DFT results

Experiment gives unstrained ZrTiO4 (alloy, Pbcn) a band gap of 3.65 eV (diffuse reflectance at room temperature). Within HSEsol, zirconium titanate (I-4m2, tetragonal) (-1.5% uniaxial strain along [001]) is found to have a theoretical smallest direct gap of 3.849 eV.
When In3AlP4 (alloy, P63mc) is measured, the band gap is 2.05 eV (nanostructure, 300 K, cathodoluminescence). In3AlP4 (R3m) (+2% biaxial strain in the (0001) plane, other dimensions held) was studied in GGA-PBEsol, where its theoretical smallest direct gap equals 0.815 eV.
Within HSEsol, Ca1 O6 Sr1 Ti2 (I-42m, tetragonal) (at 6 GPa) is found to have a theoretical smallest direct gap of 3.748 eV.
Ba4PbTi5O15 (P4/mmm) was studied in WC, where its theoretical smallest direct gap equals 1.954 eV.